Simulation summary

HSE06 gives SnCaN2 (P4/nmm, #129) a computed energy band gap of 1.57 eV. In experiments on SnCaN2 (R-3m), the band gap is 2.3 eV (UV-vis diffuse reflectance). MGGAC gives HfNb11 (Immm) a computed energy band gap of 0.00 eV. r²SCAN predicts that CdAu2GeS4 (Pmn21, #31) (-0.8% biaxial strain in the (100) plane) has a computed energy band gap of 1.39 eV. B3PW91 predicts that HfCdN2 (P3m1, #156) has a computed energy band gap of 2.56 eV. HSE06 gives Zn4Mg3Te7 (Cm, #8) (on the lattice of Cd3Zn4Te7) a computed energy band gap of 2.46 eV. HSE06 gives Ru3WNbV (P4mm, #99) a computed energy band gap of 0.00 eV. rev-vdW-DF2 gives Ti3S3SeTe2 (Cm, #8) (on the lattice of Mo3S3SeTe2) a computed energy band gap of 0.00 eV. r²SCAN gives Cu8Ta (I4/mmm, #139) (on the lattice of TaCo8) a computed energy band gap of 0.00 eV. HSE06 predicts that Li2Se (Pn-3m) has a computed energy band gap of 3.50 eV. r2SCAN-L gives YTiZr6Cu4 (I4mm) a computed energy band gap of 0.00 eV. optB88-vdW predicts that NiTi2Si2 (P4/mbm, #127) has a computed energy band gap of 0.00 eV. mTASK predicts that C2N2Te3 (Pnma, #62) (+3.6% biaxial strain in the (100) plane) has a computed energy band gap of 2.49 eV. PBEsol predicts that MoW3Nb (Fmm2, #42) (+3% uniaxial strain along [010], other dimensions held) has a computed energy band gap of 0.00 eV. N12 predicts that Ga6Ta5 (Cmmm, #65) (at 20 GPa) has a computed energy band gap of 0.00 eV. HSE06 predicts that ZrBa2GeO6 (I4/mmm, #139) has a computed energy band gap of 5.70 eV. MS-B86bl predicts that chalcopyrite MgSiP2 (-4.5% uniaxial strain along [110]) has a computed energy band gap of 1.74 eV. In experiments on unstrained MgSiP2 (chalcopyrite, I-42d), the band gap is 2.03 eV (298 K, pseudodirect, E perpendicular to c, photoconductivity). HSE06 predicts that Ga4AlInN6 (Cmmm) has a computed energy band gap of 1.39 eV. GW (G0W0 from r2SCAN) gives K4AuI2Cl (Cmmm) a computed energy band gap of 5.25 eV. r2SCANh predicts that Ca2CdO2I2 (C2/m) has a computed energy band gap of 3.87 eV. HSE06 gives In2B2As3Sb (Fmm2) a computed energy band gap of 0.00 eV. optB88-vdW gives V2HfSiC4 (P3m1, #156) a computed energy band gap of 0.00 eV. rev-vdW-DF2 predicts that CCl2F2 (Fdd2) (at 3 GPa) has a computed energy band gap of 5.29 eV. r2SCAN+SOC predicts that La3Cu2Sn4 (C2/m) (+2% biaxial strain in the (100) plane) has a computed energy band gap of 0.00 eV. r²SCAN predicts that Cs2Te5 (C2/m, #12) has a computed energy band gap of 0.78 eV. TASK predicts that NbScN2 (P-3m1, #164) has a computed energy band gap of 0.00 eV. HSE06 gives Y3Mg4Al2 (C2/m) a computed energy band gap of 0.00 eV. PBEsol gives PbGeP2 (I-42d) a computed energy band gap of 0.00 eV. HSE06 predicts that GdYbLi2F8 (I-4, #82) (remark: 4f levels left out) has a computed energy band gap of 10.14 eV. r²SCAN gives FeSi2 (Cmce) (-2% biaxial strain in the (010) plane) a computed energy band gap of 1.02 eV. In the lab, unstrained FeSi2 (β, Cmce) shows a band gap of 0.85 eV (direct, approximate). N12 predicts that BiSnCu2 (P-6m2, #187) has a computed energy band gap of 0.00 eV. HSE06+D3 gives C14H6Mn2O6 (P-1, #2) (at 1.5 GPa) a computed energy band gap of 3.93 eV. PBE0 gives MgAl10O16 (R3m) (+0.8% uniaxial strain along [1-100]) a computed energy band gap of 7.31 eV.